Calculated properties

Formula & Space group & experiment & Functional & Remark & Average volume per atom [A^3/atom] \\
\hline
GaAl3BAs5 & Imm2 & - & PBEsol & - & 20.9 \\
TaFeCo2As2 & Pmc21 & - & PBEsol & - & 12.9 \\
Zr6Co3RuSn6 & P-6 & - & PET-OMat-S (machine-learned potential) & - & 19.6 \\
ordered Mg0.4Zn0.6S & C2 & - & r2SCAN & - & 20.8 \\
RbMnBr3 & P63/mmc & volume 31.43 Å³/atom (diffraction) & HISS & not the ground state & 32.5 \\
CoNi2Cu5 & R3m & - & PET-OMat-S (machine-learned potential) & - & 11.4 \\
InScAl2O6 & Cm & - & MACE-MPA-0 (machine-learned potential) & - & 10.4 \\
HfTi2Sb & Cmcm & - & PBEsol & - & 19.0 \\